Simulation summary

trigonal SnTiO4 (space group #164) | HSE03 | calculated minimum direct energy gap: 3.862 eV
monoclinic ZrSn2N4 (space group #6) | HSE06@PBE | calculated minimum direct energy gap: 1.759 eV
tetragonal copper(I) orthovanadate (Cu3VO4) (space group #121) | HSEsol | calculated minimum direct energy gap: 1.937 eV [experimental value: optical gap = 1.17 eV (roughly, at an unstated temperature, by diffuse reflectance, on a powder)]
2H-silver gallate | PBE0+D4 | calculated minimum direct energy gap: 4.462 eV [experimental value: AgGaO2 (Pna21): band gap = 2.2 eV (powder)]
beta-quartz silicon(IV) oxide, +4.5% uniaxial strain parallel to [1-100] | LDA | calculated minimum direct energy gap: 5.667 eV [experimental value: unstrained SiO2 (P42/mnm): optical gap = 8.75 eV (single crystal, 290 K, optical absorption threshold)]
tetragonal CdInGaSe4 (space group #82), -4.5% (110) biaxial strain | r2SCAN | calculated minimum direct energy gap: 1.425 eV
tetragonal Ruddlesden-Popper Sr3Hf2O7 | MS2 | calculated minimum direct energy gap: 4.118 eV
rhombohedral ScCuO2, under an applied pressure of 1.5 GPa | mBJ | calculated minimum direct energy gap: 2.333 eV [experimental value: ScCuO2 (3-layer polytype, R-3m) at ambient pressure: optical gap = 3.88 eV (powder, UV-vis absorption spectra)]
Mo4Se7S, sheet, +1% biaxial strain in its plane | HSE06@PBE | calculated minimum direct energy gap: 1.963 eV
YLuSi2O7 (space group C2) | PBE | calculated minimum direct energy gap: 4.749 eV
HfZrO4 (space group Pc), at 10 GPa | mBJ | calculated minimum direct energy gap: 5.538 eV
hexagonal gallium monophosphide | GLLB-SC | calculated minimum direct energy gap: 2.139 eV [experimental value: GaP (P63mc): band gap = 2.19 eV (nanostructure, film, 10 K, photoluminescence excitation)]